## rhombohedral indium gallium sulfide InGaS3 (space group R3c)
mBJ results
computed direct gap Eg,dir: 1.503 eV
experimental value: InGaS3 (P61): band gap = 2.73 eV (imaging spectroscopic ellipsometry)

## cubic NiRbF3 (space group Pm-3m), lattice fixed to that of KNiF3
SevenNet-l3i5 (machine-learned potential) results
maximum zone-centre vibrational frequency of the computational cell: 480.4 cm-1

## InCl2 (space group Pnna)
PBEsol results
min. optical phonon freq. at Γ (imag. as negative): 14.43 cm-1

## tetragonal strontium aluminum zirconium oxide SrAl2ZrO6 (space group P4/mmm), under 4 GPa pressure
MACE-MPA-0 (machine-learned potential) results
volume per atom: 10.1 Å³/atom

## rhombohedral ZrCs2Br3I3 (space group R3m)
r2SCAN results
computed direct gap Eg,dir: 2.351 eV

## rhombohedral copper manganese telluride CuMnTe2 (space group R-3m)
PBE results
volume per atom: 22.2 Å³/atom

## rhombohedral cadmium cobalt nickel oxide Cd3CoNiO6 (space group R-3c)
PBE+U results
maximum spin magnetic moment on a single atom: 1.440 μB

## hexagonal Ru-Pt compound Ru5Pt (space group P-6m2), +1.5% biaxial strain parallel to (0001)
PET-OMAD-S (machine-learned potential) results
volume per atom: 13.9 Å³/atom